According to r²SCAN+U, MgMoO₃ (Cmcm) has a formation energy of -2.23 eV/atom. According to r2SCAN, Cu₃Co₂Se₄ (P-42m) has a formation energy of -0.20 eV/atom. According to r2SCAN, CaHg₂O₃ (P-1) has a formation energy of -1.39 eV/atom. According to HSE06, CaNiScO₄ (P2₁/c) has a formation energy of -2.56 eV/atom. According to r2SCAN, Ca₃Zr₂As₃ (I4/mmm) has a formation energy of -1.16 eV/atom. As measured, Cr2O3 (R-3c) has a formation enthalpy of -270 kcal/mol (298 K). According to r2SCAN, Cr2O3 (R-3c) has a formation energy of -2.44 eV/atom. According to r2SCAN, Fe4Co3Ni (Im-3m) has a formation energy of -0.15 eV/atom. According to r2SCAN, Sr₂SnWO₆ (P1) has a formation energy of -2.55 eV/atom. Measurements on GeP (C2/m) find a formation enthalpy of -25.12 kJ/mol (298 K, dissociation pressure). At the r2SCAN level, monoclinic germanium phosphide shows a formation energy of -0.02 eV/atom. According to r2SCAN, ScBe₃P₃ (P6₃/mmc) has a formation energy of -0.70 eV/atom. At the r2SCAN level, MgPdCu (Imma) shows a formation energy of -0.37 eV/atom. According to r2SCAN, beryllium phosphide (P-42₁m) has a formation energy of -0.33 eV/atom. At the r²SCAN+rVV10 level, ZrVTe4 (P2/m) shows a formation energy of -0.77 eV/atom. At the r2SCAN level, CuIrO₂ (Cm) shows a formation energy of -0.67 eV/atom. According to r2SCAN, Mg₃Au₂Al₅ (C2) has a formation energy of -0.30 eV/atom. According to r²SCAN+rVV10, Sn₂MoO₄ (P4/nmm) has a formation energy of -1.49 eV/atom. According to r²SCAN+rVV10, Rh₂ZrS₅ (P-1) has a formation energy of -1.04 eV/atom. According to r²SCAN+rVV10, CdAlSbSe (R3m) has a formation energy of -0.51 eV/atom. At the r2SCAN level, Zr₂W₃B₃ (P2₁/m) shows a formation energy of -0.53 eV/atom. According to r2SCAN, LaFe4Si2 (P63/mmc) has a formation energy of -0.42 eV/atom. At the r²SCAN+rVV10 level, BiSnF5 (P21) shows a formation energy of -2.53 eV/atom. According to r2SCAN, half-Heusler TaPtGa has a formation energy of -0.69 eV/atom. Experiment gives Cu2O (Pn-3m) a formation enthalpy of -40 kcal/mol. According to r²SCAN+U, cuprite cuprous oxide has a formation energy of -0.54 eV/atom. At the r2SCAN level, Sr₂MgAlN₃ (P-1) shows a formation energy of -1.06 eV/atom.